Computed values

Q: What does DFT-PBEsol give for Na2CuPS4 [I-4] (remark: doubtful)?
A: The reciprocal of the direction-averaged inverse hole effective mass is 1.683 mₑ.

Task: estimate the r2SCAN+D3(BJ)-ATM+SOC result for HfW2O8 [P-3m1] (-1.6% biaxial strain in the (0001) plane).
Answer: calculated Eg 4.08 eV

Q: What does DFT-PBEsol give for Cd1 F6 Na1 Sc1 [P3, trigonal]?
A: The atomic volume is 11.0 Å3/atom.

Task: estimate the PET-OMat-S (machine-learned potential) result for Li2TlBiBr6 [R-3] (remark: without LO-TO splitting).
Answer: maximum zone-center phonon frequency (no LO-TO splitting) 227 cm⁻¹

Q: What does DFT-r2SCAN give for Bi2 Ca1 Mg2 [P-3m1, trigonal]?
A: The atomic volume is 30.1 Å3/atom.
Experiment gives it a volume of 29.57 Å³/atom (173 K, diffraction).

Q: What does mBEEF give for SrI2 [P-62m]?
A: The atomic volume is 40.1 Å3/atom.
As measured, SrI2 (Pbca) has a volume of 41.18 Å³/atom (diffraction).

Q: What does DFT-HSE06 give for tungsten phosphide [I4_1md, tetragonal]?
A: The near-Fermi-level density of states (DOS, window half-width ≈ 0.2 eV) is 0.416 states/eV per atom and the ⟨vF⟩ is 5.795 10⁵ m/s.

Q: What does DFT-r2SCAN give for RuAsTe [P21/c]?
A: The lowest optical phonon frequency at Γ (imaginary shown as negative) is 95.61 cm⁻¹.

Q: What does DFT (LDA) give for Au2 Cd2 Mg1 Y1 [P-3m1, trigonal]?
A: The lowest optical phonon frequency at Γ (imaginary shown as negative) is 50.00 cm⁻¹.

Task: estimate the DFT-r2SCAN result for Fe2 O6 Sb1 Sc1 [R3, rhombohedral] (on the lattice of ScSbNi2O6).
Answer: average nearest-neighbor distance 1.993 Å and mean distance d_avg of the 6 nearest atoms from the Fe site 2.115 Å

Task: estimate the DFT-PBEsol result for B1 Hf5 N4 [I4/m, tetragonal] (at 3 GPa).
Answer: lowest optical phonon frequency at Γ (imaginary shown as negative) 130.7 cm⁻¹

Q: What does vdW-DF-cx give for Ge1 Mg1 N4 Y2 [I-42m, tetragonal]?
A: The elastic stiffness c33 is 96.93 GPa, the elastic stiffness c44 is 43.85 GPa, the polycrystalline Poisson's ratio ν (Hill average) is 0.397, the longitudinal acoustic velocity (polycrystalline average) is 5.324 km s⁻¹, the transverse wave speed cT in a polycrystalline solid is 2.199 km s⁻¹ and the θD from elastic constants is 299.0 K.